Crystal  Space group  Case  observed  Method  Atomic volume [Å³ per atom]
6H-RbMgH₃  -  -  -  r2SCAN+rVV10  14
GaBO₃  P6₃22  -  GaBO3 (R-3c): volume 8.53 Å³/atom (100 K, diffraction)  DFT-r2SCAN  9
ordered ZrI₁.₅Br₁.₅  P6̄2m  no spin  -  HSEsol  38
LiCo₃CrO₅  C2  -  -  r2SCAN+U  9
CrO₃  Ama2  -  volume 14.71 Å³/atom (diffraction)  r2SCAN+rVV10  14
MnAuF6  P-1  -  -  r2SCAN+U  14
Rb2Be5F12  C222  -  -  r2SCAN+rVV10  15
Ba₂CoO₄  C2/m  -  Ba2CoO4 (P21/c): volume 16.64 Å³/atom (293 K, diffraction)  DFT-r2SCAN  17
K₅Ni₂O₆  Immm  -  -  DFT-r2SCAN  18
CaHgPdF₆  R3̄  -  -  DFT-r2SCAN  16
Na2FeNbO6  P21/c  -  -  DFT-PBE  11
ThNiSi2  Cmcm  -  -  BEEF-vdW  17
Ni₅Sb₂  C2/m  -  Ni5Sb2 (C2): volume 13.62 Å³/atom (diffraction)  DFT-PBE  14
Cs₂Co₂O₅  Aea2  -  -  r2SCAN+U  21
RbNa₂PtAu  I4mm  -  -  DFT-r2SCAN  28
Na₃Pd₂Sb  Amm2  -  -  DFT-r2SCAN  22
SrNi₅  F4̄3m  -  -  DFT-r2SCAN  14
anti-PbCl2-type Rb₂Te  -  -  -  r2SCAN+rVV10  45
V₃S₄  C2/m  -  volume 15.62 Å³/atom (diffraction)  r2SCAN+rVV10  16
Li₂CuTaSe₄  P4̄2m  -  -  DFT-HSE06  28
Ba(OH)Cl·2H2O  P4/nmm  -  -  r2SCAN+rVV10  11
TiS  P6̄m2  -  TiS (R-3m): volume 14.86 Å³/atom (diffraction)  DFT-r2SCAN  15
BaFe₂P₂  I4/mmm  -  volume 18.35 Å³/atom (diffraction)  DFT-PBEsol  17
AlMoF₆  Fm3̄m  -  -  DFT-r2SCAN  14
Li5LuS4  P-42m  -  -  DFT-r2SCAN  19
Ba₃CuMnSbO₉  Cmc2₁  -  -  DFT-r2SCAN  13
MnTiCl₅  I4₁/a  -  -  r2SCAN+U  25
Ta₂Ni₉Be  P3̄m1  -  -  DFT-PBEsol  11
Lu3Y2P4  R-3m  -  -  DFT-PBE  23
Mn3FeO4  I222  -  -  r2SCAN+U  13
Fe₂ZrSn  Fm3̄m  -  -  DFT-PBE  15
MgTiF₆  Imma  -  -  DFT-r2SCAN  18